Simulation summary

Pd1 V2 (#129), at 6 GPa | HSE06 (remark: doubtful: the k-mesh, or the interpolation on it, may be too coarse; without LO-TO splitting) | highest Γ-point phonon frequency: 366 cm^-1
TaC2 (P6/mmm) | PET-MAD-S 1.6 (machine-learned potential) (remark: doubtful: it relaxed to a cell whose proportions differ from the given one's by over 8%; without LO-TO splitting) | highest Γ-point phonon frequency: 443 cm^-1
P1 Rb1 Zn1 (#194) | r²SCANh | computed energy band gap: 1.59 eV
SbOCl2Br (C2/m) | r2SCAN | effective mass of electrons: 1.18 m0
Lu2 N1 (#166), keeping the Y2N lattice | HISS | electronic density of states near the Fermi level (within about 0.2 eV): 0.690 states/eV per atom
Al2 In2 N1 Sb3 (#160) | HSE06 | computed energy band gap: 0.00 eV
Ca1 La3 (#187), keeping the CaY3 lattice | r2SCAN (remark: doubtful) | ⟨v_F⟩: 1.971 10⁵ m/s
Au1 O2 Y1 (#166) | MACE-MPA-0 (machine-learned potential) | modulus of rigidity (Hill average): 33.92 GPa | VRH Young's modulus: 92.84 GPa | elastic tensor component C11: 175.5 GPa | elastic tensor component C12: 79.04 GPa | elastic tensor component C13: 83.16 GPa | elastic tensor component C33: 226.4 GPa
Li1 O4 Rb1 Te1 (#82) | PBEsol | min. optical phonon freq. at Γ (imag. as negative): 85.92 cm^-1 | mean clamped-ion dielectric constant: 2.675 | zero-frequency electronic refractive index (directional average): 1.635 | birefringence (n_e − n_o): 0.025
tantalum disulphide (#166) | LDA | average volume per atom: 18.7 Å^3/atom; vs measured: TaS2 (Fmm2): volume = 35.06 Å³/atom (diffraction)
Ru3Ir (P-6m2) | OFR2 | ΔH_f: -0.03 eV per atom
SnSe2O6 (P21/c) | PBEsol | mean clamped-ion dielectric constant: 3.666 | zero-frequency electronic refractive index (directional average): 1.915